crystal  symmetry  case  method  remark  result  experimental value
ZrNbC2  R3m  -  TM  -  cell volume per atom 12.3 Å³/atom  -
Sr2MgSb2  Cmc21  -  r²SCAN  -  static relative permittivity 14.3  -
LaRh2B2O  I4/mmm  +3% shear strain between [110] and [001]  PET-MAD-S 1.6 (machine-learned potential)  -  strain-induced change in total energy 2.894 meV atom⁻¹; shearing stress 2.480 GPa  -
AlIn₄PAs₄  R3m, rhombohedral  -3% [112̄0] uniaxial strain  PBEsol0  -  cell volume per atom 25.6 Å³/atom  -
Zn₄S₂SeTe  Pm, monoclinic  +1.6% [100] uniaxial strain  r²SCAN+D3(BJ)  -  calculated Eg^dir 1.368 eV  -
GaZrN2  C2/m  -  vdW-DF3-opt2  -  electronic density of states near the Fermi level (within about 0.4 eV) 0.254 states/eV per atom  -
tungsten niobium boride (W₂NbB₂)  P4/mbm, tetragonal  -  SevenNet-0 (machine-learned potential)  -  single-crystal elastic constant C44 91.77 GPa; Poisson's ratio (Voigt–Reuss–Hill average) 0.382; polycrystalline P-wave velocity 5.442 km s⁻¹; transverse wave speed cT in a polycrystalline solid 2.379 km s⁻¹; θD^el 348.6 K  -
Ta-W-Mo compound Ta₂W₃Mo₂  R3̄m, rhombohedral  -  r²SCAN+SOC  -  cell volume per atom 16.3 Å³/atom  -
magnesium cadmium mercury telluride (MgCdHgTe₃)  Imm2, orthorhombic  -  r²SCAN  without LO-TO splitting  highest phonon wavenumber at q = 0 (without LO–TO splitting) 258 cm^-1  -
strontium scandium tantalum oxide (Sr₂ScTaO₆)  R3̄, rhombohedral  -  HSE06  -  calculated band-gap energy 5.12 eV  -
YLuAl6  P-6m2  -  r²SCAN  -  cell volume per atom 19.0 Å³/atom  -
InBPSb  R3m, rhombohedral  -  PBEsol  -  single-crystal elastic constant C13 36.62 GPa; single-crystal elastic constant C33 184.9 GPa; single-crystal elastic constant C44 37.19 GPa; Poisson's ratio (Voigt–Reuss–Hill average) 0.249; Vickers hardness (empirical model) 7.020 GPa; polycrystalline P-wave velocity 5.083 km s⁻¹  -
PtSSe  R3̄m, rhombohedral  strained +3.6% in shear between [11̄00] and [0001]  sX-LDA  doubtful: the gap is so narrow that the bands may be crossed or inverted  calculated band-gap energy 0.12 eV  -
LaCsSe₂O₈  P3̄m1, trigonal  -  BEEF-vdW  -  Voigt–Reuss–Hill shear modulus 8.11 GPa; Hill-averaged Young's modulus 21.38 GPa; single-crystal elastic constant C11 41.15 GPa; single-crystal elastic constant C12 29.10 GPa; single-crystal elastic constant C13 9.76 GPa  -
indium gallium phosphide (InGa₄P₅)  Imm2, orthorhombic  -  PET-OMat-S (machine-learned potential)  -  lowest optical-branch frequency at the BZ center (negative for an imaginary mode) 63.95 cm^-1; directionally averaged lattice thermal conductivity κL at room temperature 38.46 W/(m K); direction-averaged lattice contribution to the thermal conductivity at room temperature with every element isotopically pure 40.00 W/(m K)  -
Al₂TeSe  C2, monoclinic  -  HSE06  -  calculated band-gap energy 0.00 eV  -
Ni-Sn compound Ni₈Sn  I4/mmm, tetragonal  +1.5% (001) biaxial strain  PBEsol  -  cell volume per atom 11.4 Å³/atom  -
LiO  C2/m  -2.4% uniaxial strain along [010]  SCAN  -  cell volume per atom 8.7 Å³/atom  unstrained LiO (P63/mmc): volume = 8.47 Å³/atom (diffraction)
Ca-La-Ga compound CaLa₂Ga₃  P4/mmm, tetragonal  -2.4% [001] uniaxial strain  HSE06  -  calculated band-gap energy 0.00 eV  -
Bi₂OS₂  P4/nmm, tetragonal  -  HSE06+D3  -  calculated band-gap energy 1.23 eV  band gap = 0.99 eV (tetragonal layered, CeOBiS2 type, powder, diffuse reflectance)
Zr-Fe-Co compound Zr₄FeCo  I422, tetragonal  -  r²SCAN  -  a-axis lattice constant 6.259 angstrom; c 5.676 angstrom; density 7.165 g cm⁻³; average distance from each atom to its closest neighbor 2.703 angstrom; average distance from Fe to its 10 nearest neighbors 2.730 angstrom  -
Co-Pd compound Co₅Pd  P3̄m1, trigonal  at 15 GPa  HSE06  doubtful: the run may have ended in a false, metastable or unconverged electronic or spin state; without LO-TO splitting  highest phonon wavenumber at q = 0 (without LO–TO splitting) 327 cm^-1  -
Mo₂SSe₂Te  R3m, rhombohedral  +2.4% (0001) biaxial strain, out-of-plane dimension fixed  MACE-MPA-0+D3(BJ) (machine-learned potential)  -  lowest optical-branch frequency at the BZ center (negative for an imaginary mode) 20.92 cm^-1  -
Ta-Nb-Co-Al compound TaNbCo₄Al₆  I4/mmm, tetragonal  +0.5% (100) biaxial strain  r²SCAN+SOC  -  electronic density of states near the Fermi level (within about 0.4 eV) 0.488 states/eV per atom; strain-induced change in total energy 0.626 meV atom⁻¹; average in-plane normal stress (+ tensile, − compressive) 1.580 GPa  -
Zr-Ru compound Zr₅Ru  Cmmm, orthorhombic  -  LDA  doubtful: it includes the strain energy of another functional's geometry  ΔEf -0.16 eV per atom  -
rhombohedral potassium niobium oxide  R3m, rhombohedral  under uniaxial strain of +1.5% in the [11̄00] direction, other dimensions fixed  DSH  -  calculated band-gap energy 4.72 eV  -
ScC₃O₆H₃  R3m, rhombohedral  -  PBEsol  without LO-TO splitting  highest phonon wavenumber at q = 0 (without LO–TO splitting) 2961 cm^-1  -
cesium silver chloride (CsAg₂Cl₃)  Immm, orthorhombic  -  r²SCAN  -  cell volume per atom 28.4 Å³/atom  -
barium silver tin oxide (BaAg₂SnO₄)  I222, orthorhombic  -  SevenNet-0 (machine-learned potential)  -  compression modulus 57 GPa  -
barium lithium gold arsenide (Ba₂LiAuAs₂)  P6̄m2, hexagonal  +2% (101̄0) biaxial strain  r²SCAN  -  c 9.189 angstrom; density 6.169 g cm⁻³; average distance from each atom to its closest neighbor 2.912 angstrom; shortest As–X distance (X in the first shell) 2.618 angstrom; distance from arsenic to the furthest atom in its first coordination sphere 2.685 angstrom; strain perpendicular to the (101̄0) plane -1.064 %  -
gallium aluminum nitride (Ga₃Al₂N₅)  I4̄m2, tetragonal  -  HSE06  without LO-TO splitting  highest phonon wavenumber at q = 0 (without LO–TO splitting) 808 cm^-1  -
Sr-La-Ag-Sn compound SrLaAg₂Sn₂  P3̄m1, trigonal  -  r²SCAN  -  electronic density of states near the Fermi level (within about 0.2 eV) 0.541 states/eV per atom  -